Simulation summary

r²SCAN+U and HSE06 run on Ba₂Sm₂Fe₄O₁₁ (space group Cmmm, No. 65) finished: position of the strongest infrared absorption band = 302 cm⁻¹, intensity of the strongest infrared line = 2572 km/mol, infrared intensity sum = 18676 km/mol, highest polar longitudinal optical phonon frequency = 762 cm⁻¹
r²SCAN+U run on Ba₂CrSbO₆ (space group Fm-3m, No. 225) finished: phonon cutoff frequency = 744 cm⁻¹, phonon band center = 312 cm⁻¹, TD derived from the average phonon frequency = 599 K, largest phonon band gap = 99 cm⁻¹, vibrational energy at 0 K = 58.1 meV per atom, specific heat capacity at constant volume cV (T = 298 K) = 0.372 kJ/(kg K)
r2SCAN run on NaHoP₂O₇ (space group P2₁/c, No. 14), T/K = 300 finished: cubic force at classical thermal amplitudes (% of harmonic) = 13, % of heat-carrying phonon scattering from 4ph processes = 21, percent of lattice heat conduction due to interband phonon tunneling = 30
HSE06 with spin–orbit coupling run on Cu₂GaAlS₄ (space group I-4, No. 82), hole carriers finished: maximum PF/τ at room temperature = 16 ×10¹⁰ W/(m K² s), maximum PF/τ at 600 K = 45 ×10¹⁰ W/(m K² s), maximum PF/τ at 900 K = 68 ×10¹⁰ W/(m K² s)
r2SCAN run on CaAg₂F₈ (space group I422, No. 97) finished: highest longitudinal piezoelectric constant e = 0.00 C/m², effective d33 along the optimum direction = 0.0 pC/N, highest shear-mode piezoelectric charge coefficient = 1.7 pC/N, magnitude of the hydrostatic piezoelectric coefficient dh = 0.0 pC/N, piezoelectric voltage constant g33 maximized over crystal orientation = 0.0 mV m/N, maximum k_t² = 0.0 %
r²SCAN+rVV10 run on Cu₂CrS₄ (space group P-42m, No. 111) finished: average on-site harmonic force constant for copper = 123 N/m, average on-site harmonic force constant for chromium = 423 N/m, average on-site harmonic force constant for sulfur = 169 N/m
HSE06 with spin–orbit coupling run on RhSbAs (space group P2₁/c, No. 14) finished: intrinsic Seebeck coefficient at room temperature = 173 μV/K, intrinsic Seebeck coefficient at 600 K = 123 μV/K, intrinsic Seebeck coefficient at 900 K = 93 μV/K
r2SCAN run on Y2AgS (space group Cmcm) finished: relative increase in electrical resistivity with temperature at room temperature = 0.35 % per K, electrical resistivity at 77 K = 7.7 μΩ-cm, 8 nm wire resistivity at room temperature along the best of three axes = 45 μΩ-cm, current-weighted carrier mean free path ℓ (300 K) = 5.3 nm, τ_Drude (300 K) = 10 fs, electronic contribution to the thermal conductivity at room temperature (Wiedemann–Franz law) = 18 W m-1 K-1
r2SCAN run on SrZn(SeO₄)₂ (space group R-3, No. 148) finished: root-mean-square displacement of Sr along one axis at 298 K = 0.129 Å, root-mean-square displacement of Zn along one axis at 298 K = 0.096 Å, root-mean-square displacement of Se along one axis at 298 K = 0.084 Å, root-mean-square displacement of O along one axis at 298 K = 0.113 Å
r²SCAN+rVV10 run on RhSeF (space group P3m1) finished: phonon cutoff frequency = 376 cm⁻¹, highest LO phonon frequency at Γ = 365 cm⁻¹, phonon band center = 216 cm⁻¹, TD derived from the average phonon frequency = 414 K, largest phonon band gap = 22 cm⁻¹, vibrational energy at 0 K = 40.1 meV per atom
r2SCAN run on scheelite LuNbO₄ (space group I4₁/a, No. 88) finished: average volume per atom = 11.9 Å^3/atom
r2SCAN run on Rb₂HgS₂ (space group Pbcm, No. 57) finished: hole Fröhlich polaron binding energy = 155 meV, electron polaron binding energy (Fröhlich model) = 58 meV
HSE06 with spin–orbit coupling run on Pd₃Bi₂S₂ (space group C2/m, No. 12) finished: intrinsic σ/τ along the most conductive axis at room temperature = 260 ×10¹⁸ per Ω m s, intrinsic σ/τ along the most conductive axis at 600 K = 260 ×10¹⁸ per Ω m s, intrinsic σ/τ along the most conductive axis at 900 K = 250 ×10¹⁸ per Ω m s, second-highest principal conductivity over scattering time at room temperature without doping = 200 ×10¹⁸ per Ω m s, second-highest principal conductivity over scattering time at 600 K without doping = 190 ×10¹⁸ per Ω m s, second-highest principal conductivity over scattering time at 900 K without doping = 190 ×10¹⁸ per Ω m s
r2SCAN run on orthorhombic perovskite YScO₃ finished: highest polar longitudinal optical phonon frequency = 705 cm⁻¹
r2SCAN run on YbVO4 (space group I41/amd) finished: average volume per atom = 12.9 Å^3/atom; vs expt.: volume = 12.87 Å³/atom (diffraction)
r²SCAN+U run on clinopyroxene NaFeGe₂O₆ finished: average on-site harmonic force constant for sodium = 48 N/m, average on-site harmonic force constant for iron = 249 N/m, average on-site harmonic force constant for germanium = 583 N/m, average on-site harmonic force constant for oxygen = 266 N/m
r²SCAN with spin–orbit coupling run on ZrTiSe₄ (space group P2/m, No. 10) (remark: The undoped crystal's own electrons and holes change the coefficient by 10 μV/K or more up to 10¹⁹ per cm³ at 300 K, up to 10²⁰ at 600 K and up to 10²⁰ at 900 K, and the second set's often at heavier doping and lower temperature too. Those values hang on the overlap, and on giving electrons and holes the same relaxation time. r2SCAN can close a real gap. HSE06 gives these bands a gap of 0.23 eV) finished: intrinsic electron or hole concentration at room temperature = 3.2e+19 cm^-3, intrinsic electron or hole concentration at 600 K = 8.4e+19 cm^-3, intrinsic electron or hole concentration at 900 K = 1.7e+20 cm^-3
r2SCAN run on gamma-NaBH₄ finished: rms displacement of H along the a axis at 298 K = 0.217 Å, rms displacement of H along the b axis at 298 K = 0.228 Å, rms thermal displacement of H atoms parallel to c at 298 K = 0.226 Å
r²SCAN+rVV10 run on SrCa₃Se₄ (space group Cmmm, No. 65), T/K = 300 finished: median mean free path (MFP) of heat-conducting phonons = 40 nm, median speed of heat-carrying phonons = 2.4 km s⁻¹, κ-weighted median phonon relaxation time = 17 ps
r2SCAN run on Zn2PdF6 (space group P-31m) finished: phonon cutoff frequency = 486 cm⁻¹, phonon band center = 252 cm⁻¹, TD derived from the average phonon frequency = 484 K, largest phonon band gap = 0 cm⁻¹, vibrational energy at 0 K = 46.9 meV per atom, specific heat capacity at constant volume cV (T = 298 K) = 0.555 kJ/(kg K)
r2SCAN run on D019 Mn₃Ge, manganese 2p core state, reference: ferromagnetic MnP, in space group 62 finished: binding energy EB (EF = 0) = 638.58 eV, BE shift = -0.12 eV, ΔBE (initial-state contribution) = -0.24 eV, relaxation contribution to the binding energy shift = 0.13 eV
HSE06 with spin–orbit coupling run on LiScSiO4 (space group Pnma), electrons finished: 900 K Seebeck coefficient when doped to 1e+18 carriers per cubic centimeter = -794 μV/K, 900 K Seebeck coefficient when doped to 1e+19 carriers per cubic centimeter = -596 μV/K, 900 K Seebeck coefficient when doped to 1e+20 carriers per cubic centimeter = -400 μV/K, 900 K Seebeck coefficient when doped to 1e+21 carriers per cubic centimeter = -216 μV/K
r²SCAN+U run on FeZr₃F₁₅ (space group R-3c, No. 167), T/K = 300 finished: upper cut-off frequency enclosing 50% of the integrated spectral thermal conductivity κ(ω) = 63 cm⁻¹, upper cut-off frequency enclosing 90% of the integrated spectral thermal conductivity κ(ω) = 196 cm⁻¹
r2SCAN run on Ag₂CdSiSe₂S₂ (space group C2, No. 5) (remark: signs depend on the cell's orientation) finished: piezoelectric strain tensor component d14 = -6.8 pC/N, piezoelectric strain tensor component d16 = 9.6 pC/N, piezoelectric strain tensor component d21 = 5.6 pC/N, piezoelectric strain tensor component d22 = 0.2 pC/N, piezoelectric strain tensor component d23 = -6.1 pC/N, piezoelectric strain tensor component d25 = -8.4 pC/N
r2SCAN run on KRh₂As₂ (space group I4/mmm, No. 139) finished: plasma energy ħω_p along a = 4.0 eV, c-axis plasma frequency = 1.5 eV
r2SCAN run on CuGaSiSe₄ (space group I-4, No. 82) finished: powder SHG coefficient = 37.8 pm/V, maximum SHG coefficient d for parallel pump and harmonic polarizations = 51.7 pm/V, Miller δ = 0.141 pm/V
r²SCAN with spin–orbit coupling run on SrCaCr₂O₈ (space group I-4m2, No. 119), hole carriers (remark: The holes are so heavy that they may hop rather than move in bands, which the calculation assumes) finished: 900 K Seebeck coefficient when doped to 1e+18 carriers per cubic centimeter = 892 μV/K, 900 K Seebeck coefficient when doped to 1e+19 carriers per cubic centimeter = 694 μV/K, 900 K Seebeck coefficient when doped to 1e+20 carriers per cubic centimeter = 496 μV/K, 900 K Seebeck coefficient when doped to 1e+21 carriers per cubic centimeter = 298 μV/K
r2SCAN run on Al₁₀Ge₂O₁₉ (space group Cmc2₁, No. 36) finished: position of the strongest infrared absorption band = 551 cm⁻¹, intensity of the strongest infrared line = 1379 km/mol, infrared intensity sum = 21996 km/mol, highest polar longitudinal optical phonon frequency = 1045 cm⁻¹
r²SCAN+rVV10 and r²SCAN run on KSe3 (space group C2) finished: highest longitudinal piezoelectric constant e = 0.33 C/m², maximum e31,f = 0.33 C/m², maximum harvesting FOM (e31,f)²/(ε_0ε_r) = 1.0 GPa
r2SCAN run on Cu₂ZnHfS₄ (space group I-42m, No. 121), T/K = 300 finished: lattice thermal conductivity along the a axis = 3.9 W m-1 K-1, lattice contribution to the b-axis thermal conductivity = 3.9 W m-1 K-1, lattice thermal conductivity along the c axis = 3.6 W m-1 K-1
r²SCAN+U run on CoTe6O13 (space group P-1) finished: net spin moment = 0.00 μB per atom
r²SCAN+rVV10 and r²SCAN run on MgZnSe2 (space group Pmc21) (remark: signs depend on the cell's orientation) finished: piezoelectric coefficient e15 = -0.14 C/m², piezoelectric coefficient e24 = -0.13 C/m², piezoelectric coefficient e31 = -0.14 C/m², piezoelectric coefficient e32 = -0.16 C/m², piezoelectric coefficient e33 = 0.26 C/m²